crystal, space group, system, functional, remark, highest zone-center phonon frequency [cm-1], measured
cubic CaF2, -, +2% uniaxial strain along [110], DFT (r2SCAN), without LO-TO splitting, 330, "unstrained CaF2 (fluorite, Fm-3m): highest zone-centre phonon = 320 cm⁻¹ (Raman spectroscopy)"
intermetallic MoPt2Zn, P4/mmm, on the lattice of MoRh2Zn, vdW-DF-cx, without LO-TO splitting, 252, -
barium copper arsenide (BaCu4As2), Cmmm, -1.2% biaxial strain in the (100) plane, PET-OMAD-S (machine-learned potential), without LO-TO splitting, 259, -
calcium strontium chloride (Ca2SrCl6), P-62m, on the lattice of Ca2SrBr6, hybrid DFT (HSE06), without LO-TO splitting, 185, -
PdCoO2 delafossite, -, +0.8% biaxial strain in the (10-10) plane, PET-OMat-S (machine-learned potential), without LO-TO splitting, 667, "unstrained PdCoO2 (delafossite, R-3m): highest zone-centre phonon = 730 cm⁻¹ (single crystal)"
intermetallic LiTiRhPb, F-43m, +1% uniaxial strain along [001], DFT (PBEsol), without LO-TO splitting, 386, -
K2NiF4-type Ca2SiO4, I4/mmm, -, DFT (PBEsol), without LO-TO splitting, 737, -
Hg2Zn3S2Te3, R3m, -, DFT (PBEsol), without LO-TO splitting, 313, -
La2Ge2Se, R-3m, at 6 GPa, PET-OMAD-S (machine-learned potential), without LO-TO splitting, 229, -
magnesium iron nickel carbide (MgFeNi2C), P4/mmm, -1.5% uniaxial strain along [100], MACE-MPA-0 (machine-learned potential), without LO-TO splitting, 529, -
KSrRhH6, F-43m, -, DFT (PBEsol), without LO-TO splitting, 1882, -
lead hydride (PbH4), C2/c, at 8 GPa, rVV10, without LO-TO splitting, 4179, -
zinc-blende AlP, -, -, DFT (PBEsol), without LO-TO splitting, 435, zone-centre TO phonon = 54.6 meV (300 K)
corundum-type Mn2O3, R-3c, -, DFT (r2SCAN), without LO-TO splitting, 545, -
NiPdAu2In8, I4/mmm, on the lattice of NiPdAu2Sn8, DFT (r2SCAN), without LO-TO splitting, 158, -
CaNiN, P42/mmc, -, WC, without LO-TO splitting, 876, -
K2ZnO2, Ibam, -, DFT (PBEsol), without LO-TO splitting, 479, -
Li3SbTe4, I-42m, -, DFT (PBEsol), without LO-TO splitting, 365, -
In2O3, C2/m, +1.5% uniaxial strain along [100], DFT (PBEsol), without LO-TO splitting, 610, "unstrained In2O3 (cubic bixbyite, Ia-3): highest zone-centre phonon = 628 cm⁻¹ (powder, 300 K, Raman scattering)"
ordered Sn0.1Ge0.3Si0.6, I-4m2, -, DFT (r2SCAN), without LO-TO splitting, 471, -
double perovskite Ba2MgTeO6, -, -, DFT (PBEsol), without LO-TO splitting, 714, "highest zone-centre phonon = 724 cm⁻¹ (powder, Raman)"
intermetallic HfIr, P4/mmm, -, hybrid DFT (HSE06), without LO-TO splitting, 136, -
TiNi2In, Fm-3m, -, DFT (PBEsol), without LO-TO splitting, 223, -
ordered In0.2Ga0.2Al0.6Sb, Imm2, -, DFT (r2SCAN), without LO-TO splitting, 335, -
MgZnGa, I4mm, -, MACE-MPA-0 (machine-learned potential), without LO-TO splitting, 224, -
Be2Al2Si2P5N, P1, -3.6% uniaxial strain along [100], DFT (PBEsol), without LO-TO splitting, 701, -
RbCa2O6At, R-3, on the lattice of RbSr2O6At, DFT (PBEsol), without LO-TO splitting, 631, -
intermetallic SrAu5, P6/mmm, -, PET-OMat-S (machine-learned potential), without LO-TO splitting, 160, -
Ca2Rh3P, R-3m, -, DFT (PBEsol), without LO-TO splitting, 297, -
LaRu2Si2N, I4/mmm, -, DFT (r2SCAN), without LO-TO splitting, 968, -
AgBiOSe, P4/nmm, -, r2SCAN+D3(BJ), without LO-TO splitting, 418, -
CaH4S2Br2, C2/m, -, hybrid DFT (HSE06), without LO-TO splitting, 2656, -